First-principles data

DFT-PBE predicts that Zr3S4 [Cmmm, No. 65] (+3% (100) biaxial strain, out-of-plane dimension fixed) has a density of states within about 0.2 eV of the Fermi level of 0.528 states/eV per atom and a mean in-plane stress, positive in tension of 5.897 GPa.

PET-OMat-S (machine-learned potential) predicts that Mg2Hg4S3Te3 [P3m1, No. 156] has a lowest optical phonon at the zone centre (negative if imaginary) of 14.49 cm⁻¹.

DFT-PBE gives ZrMo2O8 (zirconium(IV) molybdate) [C2/c, No. 15] a shortest distance from Zr to its first shell of neighbours of 2.135 Å and a longest distance from Zr to its first shell of neighbours of 2.352 Å.

DFT-r2SCAN gives GeSn5N8 [F-43m, No. 216] (under uniaxial strain of +1.5% in the [001] direction) a volume of 12.7 Å³/atom.

RPBE gives Rb4PF [P-6m2, No. 187] (remark: doubtful: it includes the strain energy of another functional's geometry) an energy of formation of -0.73 eV/atom.

revPBE predicts that TaTiC2 [P4/mmm] has a volume of 10.9 Å³/atom.

DFT-PBE predicts that Co4PtSi10 [C2/m, No. 12] has a mean distance from the Pt site to its 8 nearest neighbours of 2.497 Å.

optB86b-vdW gives SiGe [P63/mmc, No. 194] a volume of 18.5 Å³/atom.

PET-OMat-S (machine-learned potential) predicts that rhombohedral Sb [R-3m] (+2.4% biaxial strain in the (0001) plane) has an energy relative to the unstrained cell of 9.593 meV/atom and a mean in-plane stress, positive in tension of 1.944 GPa.

GFN1-xTB (tight binding) predicts that Ge5Si [Imm2, No. 44] (+1% (001) biaxial strain, out-of-plane dimension fixed) has an energy relative to the unstrained cell of 2.293 meV/atom and a mean in-plane stress, positive in tension of 1.510 GPa.

DFT-PBE gives 2H-zinc(II) sulfide a volume of 20.2 Å³/atom. As measured, it has a volume of 19.81 Å³/atom (diffraction).

DFT-PBEsol predicts that CaAl2HfO6 [Imm2] (+1.2% uniaxial strain along [100]) has a longest distance from Hf to its first shell of neighbours of 2.097 Å and a mean transverse strain of -0.234 %.

GW (G0W0@PBE) predicts that zinc blende beryllium selenide has a calculated smallest direct gap of 5.822 eV. In the lab, it shows a smallest direct gap of 5.5 eV (zincblende, direct gap at zone centre).

DFT-PBE predicts that In2PAs [P-4m2, No. 115] ((110) biaxial strain, ε = +1%) has a volume of 28.3 Å³/atom.

SevenNet-0 (machine-learned potential) predicts that MnVAs2Br2 [Pm, No. 6] (remark: doubtful: it relaxed to a cell whose proportions differ from the given one's by over 8%) has an energy of formation of -0.29 eV/atom.

DFT (LDA) gives Bi8Se3Te [P3m1] a density of states within about 0.4 eV of the Fermi level of 0.493 states/eV per atom.

DFT-r2SCAN gives defect chalcopyrite CdGa2Se4 [I-4] (+4.5% biaxial strain in the (001) plane, other dimensions held) a mean distance to the nearest neighbour of 2.485 Å, a shortest distance from Ga to its first shell of neighbours of 2.443 Å and a longest distance from Ga to its first shell of neighbours of 2.457 Å.

DFT-PBE gives Mg3Zn2O5 [I4/mmm, No. 139] a hole mass (harmonic mean over directions) of 0.895 m_e.

SevenNet-0+D3(BJ) (machine-learned potential) gives K2BaMgP2O8 [P-3m1, No. 164] an elastic constant C44 of 36.96 GPa, a Poisson's ratio (Hill average) of 0.266, a longitudinal speed of sound in a polycrystal of 6.055 km/s, a transverse speed of sound in a polycrystal of 3.418 km/s and an elastic Debye temperature of 478.2 K.

MACE-MPA-0 (machine-learned potential) gives MgCuO2 [Pmn21, No. 31] a bulk modulus of 120 GPa.

DFT-PBEsol predicts that TiHf [R-3m, No. 166] has an energy of formation of 0.12 eV/atom.

rev-vdW-DF2 predicts that SnMoSeTe3 [P3m1, No. 156] has a volume of 27.2 Å³/atom.

B3LYP gives tetragonal barium titanium oxide [P4mm, No. 99] ((100) biaxial strain, ε = +1.5%) a calculated band gap of 3.53 eV. As measured, unstrained BaTiO3 (P4mm) has a band gap of 3.23 eV.

DFT-PBE predicts that TiGeSi [C2/c, No. 15] (under uniaxial strain of -1% in the [001] direction) has a density of states within about 0.2 eV of the Fermi level of 0.367 states/eV per atom, an energy relative to the unstrained cell of 1.348 meV/atom and a uniaxial stress, positive in tension of -2.774 GPa.